{"compound": "cubic Br6In2Zr", "space_group": "Fm-3m, no. 225", "method": "HSEsol", "theoretical least direct gap [eV]": 3.54, "density [g/cm³]": 4.72, "energy above competing phases [meV/atom]": 28}
{"compound": "β-PbO", "space_group": "Pbcm", "experimental value": "PbO (P4/nmm): smallest direct gap 2.84 eV (300 K, optical absorption)", "method": "HSE06", "theoretical least direct gap [eV]": 3.46}